{"compound": "Cu3SbSe4", "space_group": "I-42m", "method": "vdW-DF2", "V/N [Å3/atom]": 25.9, "lab value": "volume = 22.59 Å³/atom (diffraction)"}
{"compound": "Sn5Ge4Si", "space_group": "R3m", "method": "r²SCAN-L", "V/N [Å3/atom]": 28.9}
{"compound": "Ga3AlP2N2", "space_group": "Amm2", "method": "PET-OMat-S (machine-learned potential)", "V/N [Å3/atom]": 15.7}
{"compound": "CoPdSn4", "space_group": "P4/mmm", "method": "LDA", "V/N [Å3/atom]": 20.1}
{"compound": "Y3LuGaB3", "space_group": "Cm", "method": "PBEsol", "V/N [Å3/atom]": 17.7}
{"compound": "Pt5Cd", "space_group": "C2/m", "method": "PBEsol", "V/N [Å3/atom]": 15.5}
{"compound": "SrBi2S6", "space_group": "P-31m", "method": "r²SCAN", "V/N [Å3/atom]": 28.2}
{"compound": "SnGe7Si4", "space_group": "P3m1", "method": "PET-MAD-S 1.6 (machine-learned potential)", "V/N [Å3/atom]": 22.9}
{"compound": "VRh", "space_group": "Cmmm", "method": "HSE06", "V/N [Å3/atom]": 13.2, "lab value": "VRh (P4/mmm): volume = 13.58 Å³/atom (diffraction)"}
{"compound": "ZrNi4Zn", "space_group": "F-43m", "method": "MACE-MPA-0 (machine-learned potential)", "V/N [Å3/atom]": 13.1}
{"compound": "V5Mo", "space_group": "P-3m1", "method": "optB88-vdW", "V/N [Å3/atom]": 13.8}
{"compound": "LaIrGa3", "space_group": "I4mm", "method": "SOGGA", "V/N [Å3/atom]": 19.2}
{"compound": "NbV3Ni8", "space_group": "Immm", "system": "+0.5% biaxial strain in the (001) plane", "method": "HSE06", "V/N [Å3/atom]": 11.7}
{"compound": "Ba2RuInO6", "space_group": "Fm-3m", "method": "PBEsol", "remark": "not the ground state", "V/N [Å3/atom]": 13.6, "lab value": "Ba2RuInO6 (P-3m1): volume = 14.34 Å³/atom (diffraction)"}
{"compound": "SrPdSb", "space_group": "P63/mmc", "method": "PET-OMAD-S (machine-learned potential)", "V/N [Å3/atom]": 26.6}
{"compound": "Mn3CdTe4", "space_group": "P-43m", "method": "HSE06", "remark": "not the ground state", "V/N [Å3/atom]": 33.5}